Simulation summary

When Cr2TeO6 (P42/mnm) is measured, the ordered moment is 2.45 μB (powder, for Cr, 4.2 K, neutron diffraction). Calculations on Cr2TeO6 (P42/mnm) with HSE03 yield a maximum local spin moment of 2.602 μB. Calculations on Rh substituting for Sn in rock-salt SnTe (Fm-3m) (1 in 16) with HSE06 hybrid DFT yield a maximum local spin moment of 0.589 μB. Calculations on a (11-20)-oriented surface of Ru2Co3Ni (P3m1) (film 6.5 angstroms in thickness) with HSEsol yield a maximum local spin moment of 2.140 μB. With HSE06 hybrid DFT, we obtain for a (010)-oriented surface of M-type gadolinium orthotantalate (film 11.0 angstroms in thickness) a maximum local spin moment of 6.934 μB. Calculations on a (10-10)-oriented surface of Cs2SrMnBr6 (P-3m1) (film 13.3 angstroms in thickness) with HSE06 hybrid DFT yield a maximum local spin moment of 4.670 μB. When FeF3 (pyrochlore, Fd-3m) is measured, the ordered moment is 3.32 μB (for Fe, neutron diffraction). Calculations on FeF3 (I41/amd) with r2SCAN meta-GGA yield a maximum local spin moment of 4.154 μB. Calculations on a (110)-oriented surface of NiTeO4 (Imma) (film 6.4 angstroms in thickness) with DFT (PBEsol) (remark: not the ground state) yield a maximum local spin moment of 0.686 μB. Calculations on Cr2AsPS8 (Cm) with optB88-vdW yield a maximum local spin moment of 2.930 μB. With BLYP+U, we obtain for manganese(II) pyroarsenate (C2/m) (remark: not the ground state) a maximum local spin moment of 4.641 μB. Calculations on Mg2InCr3S8 (R-3m) with DFT (PBEsol) (remark: not the ground state) yield a maximum local spin moment of 2.776 μB. Calculations on Na3Li3ZnNi2O6 (P31m) with HSE06 hybrid DFT yield a maximum local spin moment of 1.602 μB. Calculations on a (010)-oriented surface of cobalt(II) pyrophosphate (P21/c) (film 4.8 angstroms in thickness) with DFT (PBEsol) (remark: not the ground state) yield a maximum local spin moment of 2.488 μB. Calculations on bixbyite gadolinium(III) oxide with DFT (PBEsol) yield a maximum local spin moment of 6.854 μB. With DFT (PBEsol), we obtain for a (110) film of holmium orthophosphate (about 10 Å thick, with sulfur in place of the outermost oxygen) a maximum local spin moment of 3.735 μB. With r2SCAN meta-GGA, we obtain for BaCa3Sr2Fe2O12 (P-4) a maximum local spin moment of 2.500 μB. Calculations on the point defect H_i (q = 0) in Rb2NaScBr6 (I4/m) (periodic cell with 30 atoms) with r2SCAN meta-GGA (remark: doubtful) yield a maximum local spin moment of 0.739 μB. With r2SCAN+rVV10, we obtain for K2BaCuN6O12 (Fmmm) a maximum local spin moment of 0.554 μB. Calculations on Hg2NiTeO6 (R-3) with r2SCAN+rVV10 (remark: not the ground state) yield a maximum local spin moment of 1.701 μB. With r2SCAN meta-GGA, we obtain for the point defect Sr_Lu in scheelite lutetium vanadate (1 in every 4 substituted) a maximum local spin moment of 0.161 μB. Calculations on the (001) surface of AmI2 (P21/c) (11.4 Å film) with DFT (PBEsol) yield a maximum local spin moment of 6.631 μB. Calculations on Sr2MnSi2O7 melilite with r2SCAN meta-GGA yield a maximum local spin moment of 4.204 μB. In the lab, Ba2LaRuO6 (P-1) shows an ordered moment of 1.96 μB (powder, for Ru, neutron diffraction). With r2SCAN+rVV10, we obtain for Ba2LaRuO6 (P-1) (remark: not the ground state) a maximum local spin moment of 1.812 μB. With rVV10, we obtain for a sheet of neptunyl(VI) fluoride (R-3m) (3 ML) a maximum local spin moment of 0.785 μB. Experimentally, MnTe (NiAs type, P63/mmc) has an ordered moment of 5 μB (for Mn). With r2SCAN+SOC, we obtain for manganese(II) telluride (I-4m2) a maximum local spin moment of 4.262 μB and a highest atom-resolved orbital moment mL in absolute value of 0.023 μB.